Simulation summary

| Crystal | Space group | measured | Theory | Average volume per atom [Å^3/atom] |
|---|---|---|---|---|
| Tm4LuOsTe4 | P-1 | - | r2SCAN+rVV10 | 27.6 |
| Hg2Zn3Te5 | P3_221 | - | r2SCAN+rVV10 | 27.5 |
| Ge2S3F2 | C222_1 | - | r2SCAN+rVV10 | 20.3 |
| LiGa2AsS2 | I-4m2 | - | r²SCAN | 20.9 |
| YPSe3 | P2_1/c | - | r2SCAN+rVV10 | 24.8 |
| MgF2 | Cmce | MgF2 (P42/mnm): volume = 10.73 Å³/atom (diffraction) | r²SCAN | 12.1 |
| Ir2NbGa | I4/mmm | - | r²SCAN | 15.0 |
| ZrMn6Ge5Sb | P-6m2 | - | r²SCAN | 14.8 |
| GeW2S6 | C2 | - | r2SCAN+rVV10 | 20.2 |
| Ni3ZrO5 | P4/mmm | - | r2SCAN+U | 9.8 |
| Sr2ZrSe4 | P-62m | - | r²SCAN | 27.6 |
| Mn2WO5 | P-1 | - | r2SCAN+U | 11.9 |